Task: estimate the GGA-PBE result for a sheet of GaN.
Answer: conduction-band effective mass 0.23 m_e

Task: estimate the r²SCAN result for AuCu5Sn4Bi2 (Cm) (-2.25% biaxial strain in the (001) plane, other dimensions held) (remark: doubtful).
Answer: elastic strain energy 14.38 meV per atom

Experiment gives HfSe2 (P-3m1) a band gap of 1.13 eV (CdI2 type, indirect, optical absorption).
Q: What does GW (G0W0 from PBE) give for CdI2-type HfSe2?
A: The calculated electronic band gap is 1.1 eV.

Q: What does SevenNet-l3i5 (machine-learned potential) give for the magnesium tantalum indium carbide MgTaInC (P-6m2, no. 187)?
A: The B_0 is 97 GPa.

Task: estimate the PET-OMat-S (machine-learned potential) result for Pt2Ti2GeSi3 (Pm, no. 6).
Answer: lowest Γ-point phonon frequency excluding acoustic modes (imaginary reported as negative) 79.14 cm⁻¹

Q: What does LDA give for alpha-Nb2C (Pnma, no. 62) (+1.5% equibiaxial strain in (001))?
A: The density of states within about 0.4 eV of the Fermi energy is 0.487 states/eV per atom.

Q: What does rev-vdW-DF2 give for SnC (P-6m2)?
A: The ρ is 5.743 g/cc, the ⟨d_NN⟩ is 2.079 Å, the lattice parameter along the a axis is 3.601 Å, the c lattice constant is 6.732 Å and the mean distance d_avg of the 3 nearest atoms from the Sn site is 2.079 Å.

In the lab, SiC (24-layer polytype, R3m) shows a volume of 10.37 Å³/atom (diffraction).
Task: estimate the r²SCAN result for 4H-SiC (P63mc).
Answer: atomic volume 10 Å3/atom